First-principles data

When Cr3Si-type Nb3Sb is calculated with r2SCAN+SOC, the cell volume per atom is 18.4 A^3/atom. As measured, Nb3Sb (Pm-3n) has a volume of 18.24 Å³/atom (diffraction).

When Cu4Al3 (Immm) is calculated with GGA-PBEsol, the electronic density of states near the Fermi level (within about 0.2 eV) is 0.195 states/eV per atom.

When CaTaNbO6 (Cm) is calculated with AM05, the electron effective mass m* is 1.40 m₀.

We ran r²SCAN on NbZrTi2N4 (Pmm2) and found that its calculated band gap is 0.00 eV.

When P2SSe2 (C2/m) is calculated with rVV10, the calculated band gap is 0.26 eV.

When NbNi3 (Pm-3n) is calculated with MS1, the cell volume per atom is 12.2 A^3/atom. In the lab, NbNi3 (Pmmn) shows a volume of 12.32 Å³/atom (diffraction).

We ran HSE on MgYNO (Pmc2_1) and found that its wavenumber of the lowest-lying optical phonon at the Brillouin zone centre (negative if imaginary) is 109.7 cm-1.

We ran r2SCAN+rVV10 on Pb5Ge3Si2 (R3m) and found that its calculated band gap is 0.00 eV.

We ran r²SCAN on Fr2ZnF5 (P4/mmm) (+2% uniaxial strain along [110]) and found that its wavenumber of the lowest-lying optical phonon at the Brillouin zone centre (negative if imaginary) is 42.61 cm-1.

When ordered Sr0.5Ca0.5As (P-6m2) is calculated with HSE, the a-axis lattice constant is 4.685 Å, the lattice parameter c is 6.061 Å, the mass per unit volume is 4.000 g/cm^3, the mean NN distance is 2.832 Å and the average bond length from Sr to its 6 closest atoms is 3.223 Å.

When Ti6C (P-31m) (on the lattice of Ti6N) is calculated with GGA-PBEsol, the wavenumber of the lowest-lying optical phonon at the Brillouin zone centre (negative if imaginary) is 124.2 cm-1.

We ran HSE on PbZn4Te3Se2 (C2/m) and found that its cell volume per atom is 23.8 A^3/atom.

When LuTaSe4 (P2/c) (-1% uniaxial strain along [010]) is calculated with HSE, the cell volume per atom is 24.4 A^3/atom.

We ran HSE on Fe3RuGa12 (Amm2) and found that its largest normal-mode wavenumber at the simulation cell's Brillouin-zone center is 347.9 cm-1 and its FeGa3–RuGa3 mixing energy (P42/mnm endmembers as reference) is 3.672 meV/atom.

When V3Li (Cmmm) is calculated with GGA-PBEsol, the ρ(300 K) is 42.8 μΩ·cm.

We ran r2SCAN+rVV10 on Rb2MnCl5Br (I4mm) and found that its electron effective mass m* is 0.74 m₀.

When Ca2ScAgO4 (P4/mmm) is calculated with HSE, the cell volume per atom is 16.2 A^3/atom.

When Ca3CdF4Cl4 (Pm) is calculated with r2SCAN+D3(BJ), the cell volume per atom is 19.9 A^3/atom.

When Si3Ge2Sn (I-4m2) (+1.2% uniaxial strain along [001]) is calculated with r²SCAN, the average lateral strain is -0.319 %.

We ran GGA-PBEsol on MgSm3Y2 (P4/mmm) and found that its formation energy is 0.02 eV per atom.

When Pb3ZnSn2S6 (C2/m) (on the lattice of Pb3CdSn2S6) is calculated with HSE, the calculated minimum vertical band gap is 1.060 eV.

When ordered In0.8Ga0.2As (I-4) is calculated with GGA-PBEsol, the wavenumber of the lowest-lying optical phonon at the Brillouin zone centre (negative if imaginary) is 60.12 cm-1, the mean κ_lat (T = 300 K) is 14.41 W/m·K, the lattice thermal conductivity perpendicular to the c axis at 300 K is 14.61 W/m·K, the phonon thermal conductivity along the c-axis at 300 K is 14.01 W/m·K and the Tr(κL)/3 at 300 K with zero isotopic mass variance is 14.43 W/m·K.

When ordered Sc0.5Ga0.25Al0.25N (P2/m) is calculated with PET-OMat-S (machine-learned potential), the VRH shear modulus G is 112.5 GPa, the aggregate Young's modulus Y (VRH) is 284.8 GPa, the VRH Poisson's ratio is 0.266, the isotropic aggregate VP is 8.500 km/s, the aggregate shear-wave velocity VS is 4.803 km/s and the Debye temperature derived from elastic moduli is 730.4 K.

We ran PET-OMAD-S (machine-learned potential) on LaRhAl5 (P4/mmm) and found that its formation energy is -0.53 eV per atom.